{"compound": "Mo2S3Te", "system": "two-dimensional (2D) nanosheet", "method": "WC", "m_e* [mₑ]": 0.62}
{"compound": "monoclinic NbO2", "space_group": "C2/m, no. 12", "method": "MACE-MPA-0 (machine-learned potential)", "cell volume per atom [A^3/atom]": 14.0, "lab value": "NbO2 (I41/a): volume = 11.72 Å³/atom (diffraction)"}
{"compound": "ilmenite CdSnO3", "system": "+1% uniaxial deformation along [11-20]", "method": "HSE06", "a-axis lattice constant [angstrom]": 5.459, "c [angstrom]": 15.03, "crystal density [g/cm³]": 7.118, "mean nearest-neighbour (NN) spacing [angstrom]": 2.083, "minimum distance from Cd to its nearest neighbors [angstrom]": 2.223, "first-shell Cd bond distance (max.) [angstrom]": 2.496, "lab value": "unstrained CdSnO3 (R-3): a = 5.453, c = 14.96 Å; unstrained CdSnO3 (perovskite type, Pnma): density = 7.615 g/cm³ (X-ray cell volume)"}
{"compound": "NbWSi2C4", "space_group": "P3m1", "method": "PBEsol", "cell volume per atom [A^3/atom]": 11.7}
{"compound": "orthorhombic Hf2ZrVN4", "space_group": "Pmmm, no. 47", "system": "at 12 GPa", "method": "HSE06", "N(E) within ~0.2 eV of E_F [states/eV per atom]": 0.183, "spin polarization near the Fermi level [%]": -18.50, "maximum atom-resolved spin moment [Bohr magnetons]": 2.024}
{"compound": "tetragonal Hf4VCN4", "space_group": "I4mm, no. 107", "method": "MACE-MPA-0 (machine-learned potential)", "single-crystal elastic constant C44 [GPa]": 112.4, "VRH Poisson's ratio": 0.281, "polycrystalline longitudinal sound velocity [km s⁻¹]": 6.105, "speed of sound (shear waves, polycrystal) [km s⁻¹]": 3.372, "Debye temperature from elastic constants [K]": 497.5}
{"compound": "cubic Fe13Ge3", "space_group": "Pm-3m, no. 221", "system": "-1.5% uniaxial deformation along [110]", "method": "PBEsol", "calculated energy band gap [eV]": 0.00}
{"compound": "orthorhombic Zn4S2SeTe", "space_group": "Ama2, no. 40", "method": "PET-OMAD-S (machine-learned potential)", "bulk modulus B_0 [GPa]": 63}
{"compound": "rhombohedral CaLa2ZrO6", "space_group": "R-3, no. 148", "method": "HSE06", "lowest photon energy hν with α ≥ 10 μm⁻¹ [eV]": 6.421, "reflectance R at λ = 589 nm [%]": 10.78, "RI at 589 nm": 1.977, "imaginary part of the refractive index at 589 nm": 0.000, "RI at 193 nm": 2.734, "imaginary part of the refractive index at 193 nm": 0.147}
{"compound": "tetragonal Mo2Al3", "space_group": "I4/mmm, no. 139", "system": "-2.4% biaxial strain parallel to (001)", "method": "PBEsol", "remark": "doubtful", "elastic strain energy [meV per atom]": 11.91}
{"compound": "triclinic C2H7ClN4O4Se", "space_group": "P-1, no. 2", "method": "LDA", "remark": "doubtful: it includes the strain energy of another functional's geometry", "formation energy [eV/atom]": -0.47}
{"compound": "tetragonal Sc2LiCu2", "space_group": "I4/mmm, no. 139", "method": "r2SCAN+rVV10", "formation energy [eV/atom]": -0.07}